With DFT-PBEsol, we obtain for Cs2HF (P4/mmm, No. 123) a bulk modulus B_0 of 17 GPa.
Calculations on OsO2 (P42/mnm, No. 136) with PET-OMAD-S (machine-learned potential) yield a bulk modulus B_0 of 289 GPa.
Calculations on B1 LiF with DFT (LDA) yield a bulk modulus B_0 of 87 GPa. As measured, LiF (Fm-3m) has a bulk modulus of 64.3 GPa (B1 (rock salt), ultrasonic measurement).
With PET-OMAD-S (machine-learned potential), we obtain for HgZn2SeTe2 (I-4m2, No. 119) a bulk modulus B_0 of 50 GPa.
Calculations on Ag2BrCl (P4/mmm, No. 123) with PET-OMAD-S (machine-learned potential) yield a bulk modulus B_0 of 52 GPa.
Calculations on layered CoLiO2 with PET-OMAD-S (machine-learned potential) yield a bulk modulus B_0 of 156 GPa. Experiment gives it a bulk modulus of 141 GPa (layered rhombohedral (O3), powder, 300 K, high-pressure synchrotron XRD).
Calculations on body-centered cubic Ta with DFT-PBEsol yield a bulk modulus B_0 of 207 GPa. Experimentally, it has a bulk modulus of 200 GPa (298 K, isothermal).
Calculations on L12 Pd3Ti with DFT-PBEsol yield a bulk modulus B_0 of 208 GPa.
With DFT-PBEsol, we obtain for Cr3Ge (Pm-3n) a bulk modulus B_0 of 255 GPa.
With PET-OMAD-S (machine-learned potential), we obtain for wurtzite ZnS (at 5 GPa) a bulk modulus B_0 of 98 GPa. Experimentally, ZnS (P63mc) at ambient pressure has a bulk modulus of 76 GPa (single crystal).
With PET-OMAD-S (machine-learned potential), we obtain for KI (Fm-3m) (at 2 GPa) a bulk modulus B_0 of 21 GPa. When KI (NaCl structure, Fm-3m) at ambient pressure is measured, the bulk modulus is 12.2 GPa (298 K, from single-crystal elastic constants).
With DFT-PBEsol, we obtain for NbTaC2 (R-3m, No. 166) a bulk modulus B_0 of 332 GPa.
Calculations on TaZr2B6 (R-3m, No. 166) with DFT-PBEsol yield a bulk modulus B_0 of 273 GPa.
Calculations on inverse perovskite Sr3NSb (+0.8% biaxial strain in the (111) plane) with DFT-PBEsol yield a bulk modulus B_0 of 48 GPa.
With DFT-PBEsol, we obtain for Rb (Im-3m) a bulk modulus B_0 of 3 GPa. Experiment gives it a bulk modulus of 2.46 GPa (bcc (Rb-I), powder, 300 K, x-ray diffraction).
Calculations on K4HI3 (Pm-3m) with DFT (LDA) yield a bulk modulus B_0 of 16 GPa.
Calculations on AlN (F-43m) with DFT-PBEsol yield a bulk modulus B_0 of 202 GPa. Experiment gives AlN (wurtzite, P63mc) a bulk modulus of 210 GPa (300 K, adiabatic, derived from single-crystal stiffnesses).
Calculations on GaInLi2Te4 (I-4, No. 82) with DFT-PBEsol yield a bulk modulus B_0 of 28 GPa.
Calculations on fcc Ir (Fm-3m) with PET-OMAD-S (machine-learned potential) yield a bulk modulus B_0 of 386 GPa. In the lab, it shows a bulk modulus of 355 GPa (fcc).
With PET-OMAD-S (machine-learned potential), we obtain for MoZr3N4 (P-6m2) a bulk modulus B_0 of 255 GPa.
With DFT (r2SCAN), we obtain for TaWAl6 (Cmmm) a bulk modulus B_0 of 151 GPa.
Calculations on BeZnSTe (R3m) with DFT-PBEsol yield a bulk modulus B_0 of 63 GPa.
With PET-OMAD-S (machine-learned potential), we obtain for hcp Mg (P63/mmc) (at 2 GPa) a bulk modulus B_0 of 43 GPa. When Mg (P63/mmc) at ambient pressure is measured, the bulk modulus is 35.4 GPa (300 K).
Calculations on fcc Al with DFT-PBEsol yield a bulk modulus B_0 of 82 GPa. When it is measured, the bulk modulus is 70 GPa (approximate).